Simulation summary

Crystal & Space group & System & Method & Result & measured \\
\hline
AlZn$_2$CaSi & Imm2 & (100)-oriented surface, 12.0 Å thick film & LDA & density of states within about 0.2 eV of the Fermi level 0.366 states/eV per atom & - \\
AgPtRu$_2$ & R3m & - & r2SCAN & density of states within about 0.2 eV of the Fermi level 0.818 states/eV per atom; mean Fermi velocity 5.071 10⁵ m/s & - \\
Al$_3$PtHf$_3$Ge$_2$ & P$\bar{6}$2m & (10$\bar{1}$0)-oriented surface, 11.7 Å thick film & HSE06 & density of states within about 0.2 eV of the Fermi level 0.399 states/eV per atom & - \\
Al$_2$AgTi & P4mm & (110)-oriented surface, 6.3 Å thick film & HSE06 & density of states within about 0.2 eV of the Fermi level 0.376 states/eV per atom & - \\
Ca2Pt2GaSn3 & Cm & - & PBEsol & density of states within about 0.2 eV of the Fermi level 0.324 states/eV per atom; shear modulus (Hill average) 34.98 GPa; Young's modulus (Hill average) 90.69 GPa; Poisson's ratio (Hill average) 0.296; longitudinal speed of sound in a polycrystal 3.730 km/s; transverse speed of sound in a polycrystal 2.006 km/s & - \\
CoPt & P4/nmm & - & r2SCAN & density of states within about 0.2 eV of the Fermi level 0.894 states/eV per atom; mean Fermi velocity 3.966 10⁵ m/s; spin polarisation near the Fermi level -65.78 %; largest spin moment on one atom 2.070 μB & CoPt (P4/mmm): ordered moment 1.7 μB (for Co, on a powder) \\
SrMg2InSn & I4mm & (100) surface, 4.7 Å film & BEEF-vdW & density of states within about 0.2 eV of the Fermi level 0.560 states/eV per atom & - \\
InPt$_2$Sr$_2$ & C2/c & - & r2SCAN & density of states within about 0.2 eV of the Fermi level 0.343 states/eV per atom & - \\
TaCo3 & P63/mmc & (0001) surface, 10.3 Å film & PBEsol & density of states within about 0.2 eV of the Fermi level 0.843 states/eV per atom; spin polarisation near the Fermi level -56.85 %; largest spin moment on one atom 1.152 μB & - \\
AuV$_2$S$_4$ & Imm2 & - & r2SCAN+rVV10 & density of states within about 0.2 eV of the Fermi level 0.685 states/eV per atom & - \\
Pt$_2$Nb & I4/mmm & (110)-oriented surface, 11.9 Å thick film & HSE06 & density of states within about 0.2 eV of the Fermi level 0.401 states/eV per atom & - \\
titanium diselenide & P6$_3$/mmc & free-standing 2D crystal, 2-layer stack & r2SCAN+rVV10 & density of states within about 0.2 eV of the Fermi level 0.384 states/eV per atom & - \\